First-principles data

CdGeS2 in I4/mcm, +2.4% biaxial strain in the (001) plane by optB88-vdW -> mean atomic volume 28 Å³/atom
ilmenite-type CaSnO$_{3}$, uniaxial [0001] strain of +1% by PBEsol -> mean atomic volume 13 Å³/atom; vs lab value: unstrained CaSnO3 (R-3): volume = 13.29 Å³/atom (diffraction)
Ga2Al2AsSb3 in R3m by MACE-MPA-0 (machine-learned potential) -> mean atomic volume 28 Å³/atom
ZrRu$_{3}$C in Pm$\bar{3}$m, at a pressure of 2 GPa by PBE+rVV10L -> mean atomic volume 13 Å³/atom
rocksalt AlSb in Fm$\bar{3}$m by PBE -> mean atomic volume 24 Å³/atom; vs lab value: AlSb (F-43m): volume = 28.86 Å³/atom (diffraction)
RuFeTe4 in P2/m by MACE-MPA-0 (machine-learned potential) -> mean atomic volume 22 Å³/atom
Cd$_{3}$SeTe$_{2}$ in P3m1 by PET-MAD-S 1.6 (machine-learned potential) -> mean atomic volume 33 Å³/atom
LaB$_{6}$ in Pm$\bar{3}$m, at a pressure of 6 GPa by MACE-MPA-0 (machine-learned potential) -> mean atomic volume 10 Å³/atom; vs lab value: LaB6 (Pm-3m) at ambient pressure: volume = 10.26 Å³/atom (diffraction)
SnC3O8 in C2 by LDA -> mean atomic volume 9 Å³/atom
B$_{4}$NP$_{2}$As in Amm2, at a pressure of 12 GPa by AM05 -> mean atomic volume 10 Å³/atom
Ca$_{5}$As$_{3}$H in P6$_{3}$/mcm, ε$_{biax}$ = -1% in the (0001) plane by MACE-MPA-0+D3(BJ) (machine-learned potential) -> mean atomic volume 22 Å³/atom
cubic CsGeCl$_{3}$ in Pm$\bar{3}$m by r2SCAN -> mean atomic volume 29 Å³/atom